First-principles data

monoclinic Y4C7(10-2) surface [P21/c, #14] / r²SCAN / work function Φ: 3.38 eV
orthorhombic KCu2VSe4 [Ama2, #40] / DD-r2SCANH with spin-orbit coupling / theoretical energy band gap: 1.98 eV
monoclinic Ca5Si2N6 [C2/c, #15] / r2SCAN+rVV10 / ΔE_f: -1.41 eV atom⁻¹
Ga8SbAs7 [F-43m] / HSE / theoretical SOC-corrected band gap: 0.78 eV
tetragonal SrCoGe3 [I4mm, #107] / r2SCAN+rVV10 / magnetic moment per atom: 0.00 μB/atom
tetragonal Cd3BeTe4 [I-42m, #121] / HSE06+D3 / theoretical energy band gap: 2.21 eV
orthorhombic ScTi4N5(010) surface [Immm, #71] / r²SCAN / E_ad (intact NH3, r2SCAN): -0.72 eV
tetragonal CaSmAlO4(100) surface [I4mm, #107] / r²SCAN / surface formation energy: 1.47 J/m^2
B1 barium monotelluride / the study of doping limits (r2SCAN, against HSE06's band edges) / n-type doping limit (E_CBM − E_F): -1.38 eV / E_pin(p-type) − E_VBM: -0.33 eV
rhombohedral yttrium hydride oxide [R-3m, #166] / DD-r2SCANH with spin-orbit coupling / theoretical energy band gap: 4.96 eV [experiment: YHO (fcc): optical gap = 3.6 eV (film, direct allowed transitions, approximate value)]
cubic inverse perovskite Ba3SbN / r²SCAN / V/N: 33.5 A^3/atom
CdIn4Sb4S [R3m] / r2SCAN+rVV10 / V/N: 33.0 A^3/atom
rhombohedral NaTi2(AsO4)3 [R-3c, #167] / r²SCAN / theoretical energy band gap: 2.98 eV
cubic Ni4Ga3Si [Im-3m, #229], V_Ni (q = 0) center / r²SCAN / vacancy-induced Δμ_tot: 0.00 Bohr magnetons
hexagonal InAlO3 [P63/mmc, #194] / an optimally tuned hybrid (PBE-based) / tuned fraction of short-range exact exchange: 32.1 % / WF spread Ω for the orbital used to tune the hybrid: 0.97 Å²
alpha-NaFeO2-type SrHfN2 / r2SCAN+rVV10 / V/N: 14.2 A^3/atom
orthorhombic MgAu2In2(010) surface [Pmmn, #59] / r²SCAN / surface formation energy: 0.76 J/m^2
trigonal Na8Tl7Ni8GaF48 [P312, #149] / HSE / ΔE_f: -2.35 eV atom⁻¹
Sr2Hf3O8 [C2/m] / an optimally tuned hybrid with spin-orbit coupling / theoretical energy band gap: 7.02 eV
BaPd2Ga [Pmmn] / r2SCAN+rVV10 / shear modulus G: 20 GPa / Young's modulus of elasticity: 54 GPa
thortveitite-type indium pyrosilicate / r2SCAN+rVV10 / equilibrium crystal shape (ECS) elongation: 1.08 / equilibrium morphology flatness: 1.23 / area fraction of the dominant facet family in the Wulff shape: 47 % / weighted surface energy γ̄ (Wulff shape): 1.37 J/m^2 / formation energy of a 5 nm nanoparticle: -2.428 eV atom⁻¹ / Wadell sphericity of the Wulff polyhedron: 0.916
ZrSn2O6 [P-31m], interstitial H / the study of a defect (r2SCAN, against HSE06's band edges, with one trapped carrier's self-interaction removed) / defect formation energy E_f (E_F at midgap, most favorable chemical potentials): -0.17 eV
tetragonal Nb2RuB2 [P4/mnc, #128], Ni_i center / r²SCAN / V(host + one Ni atom) − V(host): 17.7 Å³ / Δμ_tot of the cell upon incorporation of a single Ni atom: 0.00 Bohr magnetons
monoclinic LaIn3S6 [P21/m, #11] / r²SCAN / r2SCAN high-frequency relative permittivity: 7.59
cubic perovskite potassium metatantalate / r²SCAN / V/N: 12.7 A^3/atom [experiment: volume = 12.69 Å³/atom (298 K, diffraction)]
monoclinic Mn2VO3(PO4) [Cm, #8] / r2SCAN+U / compression modulus: 93 GPa
cubic Ti3Zn3N(111) surface [Fd-3m, #227] / r²SCAN (remark: on the Zn side of (111), nearest to Ti) / E_a(H2(g) dissociative adsorption, r2SCAN): 0.02 eV / E_TS for H2 dissociation in r2SCAN: 0.02 eV
tetragonal BaCuSb2(103) surface [P4/nmm, #129] / r2SCAN+rVV10 / surface formation energy: 0.63 J/m^2
cubic Ta2CrRe(221) surface [Fm-3m, #225] / r²SCAN / work function Φ: 4.07 eV
orthorhombic ThTa2O7(110) surface [Cmcm, #63] / r²SCAN / surface formation energy: 0.76 J/m^2
orthorhombic SrYGa3O7 [Cmm2, #35] / HSE / theoretical energy band gap: 4.99 eV
Cs4BaI6 [R-3c], (02-21) surface / r2SCAN+rVV10 / surface formation energy: 0.22 J/m^2